First-principles data

monoclinic Au14 Ca6 Ge7 Ni1 (Pm) / PBE / ΔEf: -0.50 eV/atom
cochromite (cobalt(II) chromite) / LDA (remark: doubtful: it includes the strain energy of another functional's geometry) / ΔEf: -1.91 eV/atom [expt.: formation enthalpy = -1430 kJ/mol (298 K, thermochemical tables)]
tetragonal Ba2 O6 Ru1 Sn1 (P4/mmm) / PBEsol / ΔEf: -2.06 eV/atom
monoclinic ordered Sn0.4Si0.6 (C2/m) / TPSS (remark: doubtful: it includes the strain energy of another functional's geometry) / ΔEf: 0.13 eV/atom